First-principles data

Crystal & Symmetry & Case & Method & Remark & Highest Γ-point phonon frequency [cm-1] & measured \\
\hline
GaAl$_3$N$_4$ & P$\bar{4}$3m, no. 215 & +2% isotropic strain within the (001) plane & DFT (PBE) & without LO-TO splitting & 683 & - \\
WTiO$_4$ & P$\bar{6}$m2, no. 187 & - & PBE+D3(BJ) & without LO-TO splitting & 727 & - \\
Ga2SbBr & Cm & - & PBE+D3(BJ) & without LO-TO splitting & 233 & - \\
Y2O3 & P6/mmm & on the lattice of La2O3 & DFT (PBE) & without LO-TO splitting & 471 & unstrained Y2O3 (Ia-3): highest zone-centre phonon = 592 cm⁻¹ (powder, Raman) \\
LuVGe$_4$ & F222, no. 22 & - & SevenNet-0 (machine-learned potential) & without LO-TO splitting & 214 & - \\
HfN & F-43m & - & optB88-vdW & without LO-TO splitting & 495 & - \\
Hg$_2$STe & P$\bar{4}$m2, no. 115 & lattice fixed to that of Cd$_2$STe & PET-OMat-S (machine-learned potential) & without LO-TO splitting & 202 & - \\
rutile GeO$_2$ & P4$_2$/mnm, no. 136 & at 3 GPa & vdW-DF-cx & without LO-TO splitting & 817 & GeO2 (rutile, P42/mnm) at ambient pressure: highest zone-centre phonon = 870 cm⁻¹ (single crystal, B2g, Raman) \\
InSb & P4/mmm, no. 123 & - & DFT (PBE) & without LO-TO splitting & 80 & InSb (zinc blende, F-43m): highest zone-centre phonon = 180 cm⁻¹ (Raman spectroscopy) \\
Sc3Si2Cl & P-3m1 & - & PET-OMAD-S (machine-learned potential) & without LO-TO splitting & 360 & - \\
Y$_4$O$_3$S$_3$ & P2/m, no. 10 & - & SevenNet-l3i5 (machine-learned potential) & without LO-TO splitting & 450 & - \\
Pt$_3$PdSi$_4$ & Pm, no. 6 & - & PET-OMAD-S (machine-learned potential) & without LO-TO splitting & 406 & - \\
Hf$_4$Ir$_7$Co & C2/m, no. 12 & - & PET-OMat-S (machine-learned potential) & without LO-TO splitting & 279 & - \\
Ta2AgCu3 & P3m1 & - & EAM (force field) & without LO-TO splitting & 232 & - \\
LaLuAl2O6 & Imm2 & - & DFT (PBE) & without LO-TO splitting & 721 & - \\
In2TeSe & P4/mmm & - & DFT (PBEsol) & without LO-TO splitting & 106 & - \\
LaLuTi$_2$O$_6$ & P4/mmm, no. 123 & - & MACE-MPA-0 (machine-learned potential) & without LO-TO splitting & 684 & - \\
InAl$_2$P$_2$As & Imm2, no. 44 & - & PET-OMAD-S (machine-learned potential) & without LO-TO splitting & 426 & - \\
RuPdZnPb & P4mm, no. 99 & ε$_{biax}$ = +1.6% in the (001) plane, all other strains zero & PET-MAD-S 1.6 (machine-learned potential) & without LO-TO splitting & 178 & - \\
Al4P2AsSb & Pmm2 & -3% biaxial strain in the (010) plane & DFT (PBEsol) & without LO-TO splitting & 430 & - \\
Si$_2$CGe & P$\bar{4}$m2, no. 115 & - & GFN1-xTB (tight binding) & without LO-TO splitting & 491 & - \\
IrCo$_3$GeSi$_3$ & R3, no. 146 & at 2.5 GPa & DFT (PBEsol) & without LO-TO splitting & 417 & - \\
δ-TiN & - & ε$_{biax}$ = +1.5% in the (001) plane, all other strains zero & PBE+D3(BJ)-ATM & without LO-TO splitting & 527 & - \\
Ge2Si & I-4m2 & -1% biaxial strain in the (110) plane & Tersoff (force field) & without LO-TO splitting & 450 & - \\
SrZrI$_2$ & P$\bar{3}$m1, no. 164 & - & SevenNet-l3i5 (machine-learned potential) & without LO-TO splitting & 157 & - \\
Mg2SiO4 & Fd-3m & -2.4% uniaxial strain along [110], other dimensions held & DFT (PBEsol) & without LO-TO splitting & 838 & unstrained Mg2SiO4 (spinel, Fd-3m): highest zone-centre phonon = 837 cm⁻¹ (powder, micro-Raman) \\
KLaTi$_2$O$_6$ & Fm$\bar{3}$m, no. 225 & - & MACE-MPA-0 (machine-learned potential) & without LO-TO splitting & 826 & - \\
Ga$_7$AlN$_8$ & P$\bar{4}$m2, no. 115 & - & DFT (PBEsol) & without LO-TO splitting & 770 & - \\
NaLaZr$_2$O$_6$ & Imm2, no. 44 & ε$_{biax}$ = +3.6% in the (001) plane, all other strains zero & DFT (PBEsol) & without LO-TO splitting & 719 & - \\
AuCu3-type YSn$_3$ & Pm$\bar{3}$m, no. 221 & [111] axis strained uniaxially by -2.4% & r2SCAN meta-GGA & without LO-TO splitting & 157 & - \\
α-GeTe & R3m, no. 160 & -0.5% isotropic strain within the (11$\bar{2}$0) plane & SevenNet-0 (machine-learned potential) & without LO-TO splitting & 127 & unstrained GeTe (rhombohedral, R3m): highest zone-centre phonon = 122 cm⁻¹ (A1 mode, Raman) \\
PbGeBr$_6$ & P312, no. 149 & lattice fixed to that of PbSnBr$_6$ & rev-vdW-DF2 & without LO-TO splitting & 203 & - \\